1. alpha-AlF₃ (space group R-3c): AFQMC on the volume (with the RPA's size correction and r2SCAN's curve) bulk modulus by AFQMC 37.2 GPa, volume by AFQMC 11.13 Å³ per atom [measured: bulk modulus = 53.06 GPa (powder, 295 K, diamond-anvil X-ray diffraction), volume = 10.92 Å³/atom (diffraction)]
2. ilmenite-type ZnTiO₃: AFQMC on the volume (with the RPA's size correction) bulk modulus by AFQMC 179.2 GPa, volume by AFQMC 10.34 Å³ per atom, correction by AFQMC to the volume 0.4 %
3. yttrium indium selenide YInSe₂ (space group R-3m): AFQMC on the volume (with the RPA's size correction) bulk modulus by AFQMC 45.6 GPa, volume by AFQMC 28.05 Å³ per atom, correction by AFQMC to the volume 0.1 %
4. Ba3Al2O5F2 (space group I4/mmm): AFQMC on the volume (with the RPA's size correction) bulk modulus by AFQMC 96.8 GPa, volume by AFQMC 13.97 Å³ per atom, correction by AFQMC to the volume -0.5 %
5. RbMgBr3 (space group P63/mmc): AFQMC on the volume (with the RPA's size correction) bulk modulus by AFQMC 19 GPa, volume by AFQMC 29.97 Å³ per atom, correction by AFQMC to the volume -1.4 %
6. magnesium beryllium selenide MgBe₂Se₃ (space group Cc): AFQMC on the volume (with the RPA's size correction) bulk modulus by AFQMC 70.1 GPa, volume by AFQMC 19.65 Å³ per atom, correction by AFQMC to the volume -1.4 %
7. cubic spinel Zn₂GeO₄ (space group Fd-3m): AFQMC on the volume (with the RPA's size correction) bulk modulus by AFQMC 197 GPa, volume by AFQMC 10.41 Å³ per atom, correction by AFQMC to the volume 0.9 % [measured: Zn2GeO4 (R-3): bulk modulus = 117.8 GPa (powder, 295 K, synchrotron X-ray diffraction in a diamond anvil cell), volume = 13.41 Å³/atom (diffraction)]
8. orthorhombic ZnSiN₂: AFQMC on the volume (with the RPA's size correction) bulk modulus by AFQMC 214 GPa, volume by AFQMC 10.35 Å³ per atom, correction by AFQMC to the volume 0.7 %